Mg2Cd4S3Se3 [P3m1], at 1.5 GPa / DFT (PBEsol) / calculated band gap: 1.1 eV
Br3CaIK2 [Cm], +2% uniaxial strain along [010] / HSE06 hybrid DFT / calculated band gap: 4.7 eV
cadmium lead fluoride (CdPbF6) [R-3], +1.5% biaxial strain in the (0001) plane / PET-MAD-S 1.6 (machine-learned potential) (remark: without LO-TO splitting) / top optical phonon: 548 cm-1
ZnIn6SnN8 [P-42m] / DFT (PBEsol) / volume: 15 Å³/atom
Ca2Cu3Sn intermetallic [R-3m] / DFT (PBEsol) / density of states within about 0.2 eV of the Fermi level: 0.456 states/eV per atom / shear modulus (Hill average): 35.35 GPa / Young's modulus (Hill average): 90.73 GPa / elastic constant C11: 118.4 GPa / elastic constant C12: 40.91 GPa / elastic constant C13: 46.72 GPa
ordered AlAs0.4Sb0.6 [I-4m2], +2% biaxial strain in the (001) plane, other dimensions held / PET-OMAD-S+D3(BJ) (machine-learned potential) / energy relative to the unstrained cell: 8.308 meV/atom / mean in-plane stress, positive in tension: 2.479 GPa
ordered PbSe0.8Te0.2 [R-3m] / HSE06 hybrid DFT / volume: 30 Å³/atom
cubic perovskite BaNbO3 [Pm-3m] / r2SCAN meta-GGA / bulk modulus: 185 GPa
bct Si [I4/mmm], at 6 GPa / optB88-vdW / calculated band gap: 0.2 eV; vs expt.: Si (phase not stated) at ambient pressure: band gap = 1.12 eV (indirect, intrinsic)
Ir2CoAl3 [P-3m1] / PBEsol+DMFT / calculated band gap: 0.0 eV
VMo6 [R-3m] / PET-OMat-S (machine-learned potential) / shear modulus (Hill average): 104.0 GPa / Young's modulus (Hill average): 273.0 GPa / elastic constant C11: 374.1 GPa / elastic constant C12: 167.8 GPa / elastic constant C13: 184.3 GPa / elastic constant C33: 356.7 GPa
magnesium scandium copper boride (Mg2Sc2Cu4B) [I4/mmm] / PET-OMat-S (machine-learned potential) / energy of formation: 0.0 eV/atom
nickel silicide (NiSi) [Pmmn] / PET-MAD-S 1.6 (machine-learned potential) / lowest optical phonon at the zone centre (negative if imaginary): 179.2 cm⁻¹
NaCl-type CHf, +3% biaxial strain in the (111) plane, other dimensions held / HSE06 hybrid DFT / calculated band gap: 0.0 eV
Ca2Ni2Ga [C2/m] / r2SCAN meta-GGA / volume: 19 Å³/atom
Be2Se4TeZn3 [R3m], -2% biaxial strain in the (11-20) plane / r²SCAN+D4 / energy relative to the unstrained cell: 7.517 meV/atom / mean in-plane stress, positive in tension: -2.856 GPa
AsCuIn2Se2 [I-4m2], -3% biaxial strain in the (001) plane / HSE06 hybrid DFT / volume: 25 Å³/atom
MnPt8 intermetallic [I4/mmm] / r²SCAN+rVV10 / net moment: 0.6 μB/atom
Fe2Pd3Ni intermetallic [C2/m] / WC / net moment: 1.3 μB/atom
V2ReCuAs2 [Imma] / PBEsol+DMFT / calculated band gap: 0.0 eV
iron aluminum germanide (FeAlGe) [P4/nmm] / PET-OMat-S (machine-learned potential) (remark: without LO-TO splitting) / top optical phonon: 345 cm-1
titanium tungsten chromium carbide (TiWCrC3) [P3m1] / N12 / energy of formation: -0.2 eV/atom
ordered Si0.5Ge0.5S [Cm] / HSE06+D3(BJ) / energy of mixing from SiS and GeS in the Cmc21 structure: 10.29 meV/atom
SrV2O6 [C2/m] / DFT (PBEsol) / static permittivity: 25
InAu2Bi intermetallic [Pm], at 2 GPa / r2SCAN meta-GGA / density of states within about 0.2 eV of the Fermi level: 0.375 states/eV per atom / mean Fermi velocity: 9.779 10⁵ m/s
scandium tungsten nitride (Sc2WN4) [Fddd] / r²SCAN+D3(BJ) / hole mass (harmonic mean over directions): 0.937 m_e
L12 Ni3Co [Pm-3m] / HSE06 hybrid DFT / lowest optical phonon at the zone centre (negative if imaginary): 197.9 cm⁻¹
Mn2FeGe [F-43m] / PBEsol+DMFT / largest lasting moment of a d shell in the paramagnet: 2.961 μB / largest instantaneous moment of a d shell: 3.249 μB
AlGa3Sb2SnTe [Cm] / r2SCAN meta-GGA / density: 5.099 g/cm³ / mean distance to the nearest neighbour: 2.643 Å / lattice constant a: 8.727 Å / lattice constant b: 8.733 Å / lattice constant c: 7.568 Å / β of the conventional cell: 124.9 °
TiP-type PZr / PET-MAD-S 1.6 (machine-learned potential) / volume: 19 Å³/atom; vs expt.: PZr (Fm-3m): volume = 18.30 Å³/atom (diffraction)
Ag2In intermetallic [Cmcm], +1.5% biaxial strain in the (001) plane / r2SCAN meta-GGA (remark: doubtful: the k-mesh, or the interpolation on it, may be too coarse; without LO-TO splitting) / top optical phonon: 159 cm-1
CdNb2O6 [C2/m] / HSE06 hybrid DFT / mean distance from the Cd site to its 2 nearest neighbours: 2.251 Å